Formula  Symmetry  System  expt.  Method  Remark  Result
TlAlPo2  I4/mcm, No. 140  (100) surface plane, 8.6 Å slab  -  SCAN+rVV10  -  IP 5.40 eV
AsP  -  Zn-on-As substitution in a sheet, substitution level 1/16  -  HSE06 hybrid DFT  doubtful: a missing or small moment may come from starting with too little spin, or none  substitution energy E_sub 1.21 eV
HgMnF6  R-3, No. 148  neutral Mn vacancy, 32-atom simulation cell, with respect to the elemental phases  -  DFT-LDA  doubtful: it includes the strain energy of another functional's geometry  E_f 13.58 eV
Zr3As2  Pnma, No. 62  (100) surface plane, 10.5 Å slab  -  r2SCAN+D3(BJ)-ATM  -  density of electronic states g(E) within roughly 0.2 eV on either side of the Fermi level 0.806 states/eV per atom
Zn3Mo2O9  P2_1/m, No. 11  As-on-Mo substitution (site 2 of 2), substitution level 1/4  -  r2SCAN meta-GGA  -  total magnetization of the cell 1 μB; maximum atom-resolved spin moment 0.179 μB
LiNbO3-type zinc metagermanate  R3c, No. 161  In-on-Zn substitution, substitution level 1/8  -  HSE06 hybrid DFT  -  calculated largest gap near EF 3.086 eV; calculated occupied-unoccupied gap 0.000 eV
RbKPb2As2  P3m1  neutral Li interstitial, 24-atom cell  -  r2SCAN meta-GGA  -  max. displacement of host atoms 0.288 Å
Ag2SnSe3  Cmc2_1, No. 36  (010) surface plane, 11.0 Å slab  bulk Ag2SnSe3 (phase not stated): band gap 0.81 eV (293 K, photoelectric gap, photoconductivity)  HSEsol  -  calculated bandgap 1.35 eV
calcium hexafluorotitanate  C2/m, No. 12  -  CaTiF6 (R-3m): volume 16.99 Å³/atom (diffraction)  r2SCAN+rVV10  -  volume per atom 17.3 Å³ per atom
NbW2Mo  Fm-3m, No. 225  (110) surface plane, 11.2 Å slab  -  WC  doubtful: it includes the strain energy of another functional's geometry  γ_surf 3.22 J m-2
FeB-type zirconium monogermanide  -  (110) surface plane, 6.8 Å slab  -  HISS+SOC  doubtful: it includes the strain energy of another functional's geometry  γ_surf 1.64 J m-2
Zr4Ag  I4/mmm, No. 139  (101) surface plane, 9.4 Å slab  -  MEAM (force field)  -  γ_surf 2.19 J m-2
CoRhAs2S2  P2_1, No. 4  -  -  DFT (PBEsol)  -  volume per atom 14.9 Å³ per atom
HgVO3  P-1, No. 2  -  -  DFT-LDA  doubtful  conduction-band effective mass 1.46 m0
YAgSe2  P-42_1m, No. 113  (001) surface plane, 12.8 Å slab  -  SevenNet-0+D3(BJ) (machine-learned potential)  -  γ_surf 0.66 J m-2
RhCo2Ni3Al6  P4mm  Ir substituting for Rh, 1 in 4  -  r2SCAN meta-GGA  doubtful  total magnetization of the cell 4.848 μB